DFT results

compound; symmetry; system; method; net magnetization [μB/atom]; experimental value
CoMnP; Pnma; -2.25% biaxial strain in the (001) plane; LDA; 0.99; unstrained CoMnP (Pnma): saturation moment per atom = 1.01 μB (powder, magnetization)